First-principles data

r2SCAN predicts that In2GaAsSb2 in P3m1 has a formation energy of -0.27 eV/atom.

HSE06 predicts that zirconium monogermanide in F-43m (remark: doubtful: it includes the strain energy of another functional's geometry) has a formation energy of 0.21 eV/atom.

GAM predicts that Y2PtTe in R-3m has a formation energy of -0.76 eV/atom.

HSE06 predicts that TlCaRhI6 in P312 has a formation energy of -1.00 eV/atom.

BEEF-vdW predicts that Hf4InPtN2 in P-6m2 has a formation energy of -1.08 eV/atom.

vdW-DF-cx predicts that Ba3Lu4O9 in R32 (remark: doubtful: it includes the strain energy of another functional's geometry) has a formation energy of -3.56 eV/atom.

r2SCAN gives Ti4N3 in I4/mmm a formation energy of -1.74 eV/atom.

MACE-MPA-0 (machine-learned potential) gives Nb2SbAu9 in P-3m1 (remark: doubtful: it relaxed to a cell whose proportions differ from the given one's by over 8%) a formation energy of 0.13 eV/atom.

BLYP predicts that Cd5OSe4 in I-4m2 (remark: doubtful: it includes the strain energy of another functional's geometry) has a formation energy of -0.74 eV/atom.

r²SCAN+SOC predicts that Y2NS in R3m has a formation energy of -2.07 eV/atom.

PBEsol predicts that Ba3CaN2O in P4/mmm has a formation energy of -0.98 eV/atom.

r2SCAN gives Ga6NP2As3 in P3m1 a formation energy of -0.34 eV/atom.

PET-OMat-S+D3(BJ) (machine-learned potential) predicts that BeGeAs2 in I-42d has a formation energy of -0.14 eV/atom.

MACE-MPA-0 (machine-learned potential) predicts that WMo2Mn in F-43m has a formation energy of 0.09 eV/atom.

In the lab, KTaO3 (perovskite, Pm-3m) shows a formation enthalpy of -1408 kJ/mol (powder, calorimetry). PBEsol gives potassium tantalate in R-3 a formation energy of -2.70 eV/atom.

HSE06 predicts that AlZr4InC2 in P-6m2 has a formation energy of -0.83 eV/atom.

LAK predicts that Mg2PbSiPAs3 in P1 has a formation energy of -0.32 eV/atom.

AM05 gives Ta3VPt4 in I4/mmm (remark: doubtful: it includes the strain energy of another functional's geometry) a formation energy of -0.62 eV/atom.

BLYP gives Fe3CoSn8 in P422 (remark: not the ground state; doubtful: it includes the strain energy of another functional's geometry) a formation energy of 0.28 eV/atom.

MS2 gives LiZrIrPb in F-43m a formation energy of -0.56 eV/atom.

LDA predicts that Ge3S4Se2 in P3m1 (remark: doubtful: it includes the strain energy of another functional's geometry) has a formation energy of -0.28 eV/atom.

MS-B86bl gives Ga3Pt2 in P-3m1 a formation energy of -0.65 eV/atom.

r²SCAN+rVV10 gives NbReSe2Te2 in P3m1 a formation energy of -0.37 eV/atom.

r2SCAN gives Sc3Ga2N5 in C2/m a formation energy of -1.34 eV/atom.

PBEsol gives Mg2Hg2ZnS5 in R3m a formation energy of -0.79 eV/atom.

AM05 predicts that Mo2BP in P6_3/mmc has a formation energy of -0.48 eV/atom.

r2SCAN gives Ca3MnC4 in C2/m a formation energy of -0.12 eV/atom.

r²SCAN+SOC predicts that TaRh2Zn in P4/mmm has a formation energy of -0.54 eV/atom.

r2SCAN predicts that Zr4AsP in Imma has a formation energy of -1.04 eV/atom.

r²SCAN+SOC predicts that LiSr2LaSe4 in P2/m has a formation energy of -2.15 eV/atom.

optB88-vdW gives Ga2Al2BAs5 in R3m (remark: doubtful: it includes the strain energy of another functional's geometry) a formation energy of -0.27 eV/atom.

Experiment gives CuBiS2 (Pnma) a formation enthalpy of -138.2 kJ/mol (298 K, EMF). SCAN+rVV10 gives CuBiS2 in R-3m a formation energy of -0.21 eV/atom.